Calculated properties

ordered K0.8Na0.2At in R-3m by HSE06 hybrid DFT -> calculated minimum direct energy gap 3.694 eV
ordered Cd0.75Zn0.25Se0.5Te0.5 in Pmm2, Ga on the Cd site (site 1 of 3), 1 in 12 by r2SCAN meta-GGA -> energy of substitution 1.16 eV
Li2RhGa in F-43m, neutral Li vacancy (next to 4 Ga and 4 Li), 32-atom cell by r2SCAN meta-GGA -> electronic density of states near the Fermi level (within about 0.4 eV) 0.317 states/eV per atom
BaMgAsF, (100) film, about 11 Å thick (on the ordered crystal's own axes) by DFT (PBEsol) -> cell length a 4.364 angstrom, lattice parameter b 9.466 angstrom, mean nearest-neighbour distance 2.573 angstrom, thickness between the outermost atoms 8.768 angstrom
Nb4AlC3 MAX phase, Mg on the Al site, 16.7% Mg by r2SCAN meta-GGA -> cell length a 3.143 angstrom, c-axis length 24.40 angstrom, mean distance between the dopant and its 12 nearest neighbours 3.053 angstrom, relative change in mean atomic volume 0.625 %
CuHg2AlTe3Se in Pc by PET-OMat-S (machine-learned potential) -> Voigt–Reuss–Hill shear modulus 16.94 GPa, aggregate Young's modulus Y (VRH) 44.79 GPa, maximum zone-centre phonon frequency ω_max of the modelled cell 312.4 cm⁻¹, excess enthalpy over a mechanical mixture of Pmn21 CuHg2AlTe4 and Pmn21 CuHg2AlSe4 9.522 meV atom⁻¹, isotropic Poisson ratio (VRH) 0.323, longitudinal wave velocity of the polycrystalline aggregate 3.160 km s⁻¹
RhNiCu2(010) slab in C2/m, 3.8 Å film by PBEsol+DMFT -> long-time d-shell moment in the paramagnet (maximum over sites) 0.599 Bohr magnetons, maximum short-time (τ = 0) d-shell moment 1.204 Bohr magnetons, effective mass enhancement 1.896
LaInAl in P31m, Ag on the In site, 1 in 9 by r2SCAN meta-GGA -> electronic density of states near the Fermi level (within about 0.4 eV) 0.560 states/eV per atom
Sb2ScAlO6 in R3m by Hartree-Fock -> excess enthalpy over a mechanical mixture of R3m SbAlO3 and R3m SbScO3 27.90 meV atom⁻¹
hafnium trisulfide in P21/m by r²SCAN+rVV10 -> cell length a 5.105 angstrom, lattice parameter b 3.596 angstrom, c-axis length 8.985 angstrom; vs observed: a = 5.114, b = 3.608, c = 8.974 Å (monoclinic ZrSe3-type, powder XRD, on the paper's own axes)
MnFeNi2 in P4/mmm, neutral H interstitial defect, 32-atom cell, from the pure elements by r²SCAN-L (remark: doubtful: it includes the strain energy of another functional's geometry) -> E_f 0.12 eV
Ba4Ag2N, slab cut parallel to the (010) plane, about 12 Å thick (on the ordered crystal's own axes) by DFT (PBEsol) -> cell length a 7.667 angstrom, lattice parameter b 9.312 angstrom, mean nearest-neighbour distance 2.696 angstrom, thickness between the outermost atoms 11.16 angstrom
Sc4SiSe3 in I4/mmm by HSE06 hybrid DFT (remark: doubtful: it includes the strain energy of another functional's geometry) -> ΔHf -1.60 eV per atom
LiAuS2(100) slab in C2/m, 16.8 Å film by HSE06 hybrid DFT (remark: doubtful: two programs disagree under PBEsol) -> calculated energy band gap 1.01 eV
ordered In0.8Ga0.2As0.8Sb0.2(010) slab in Cm, 4.3 Å film by DFT (PBEsol) -> CBM depth below vacuum 3.64 eV
ordered GaP0.25As0.75 in Pm, neutral As on the P site (site 2 of 2), 32-atom cell, from the pure elements by PET-OMAD-S (machine-learned potential) -> E_f 0.16 eV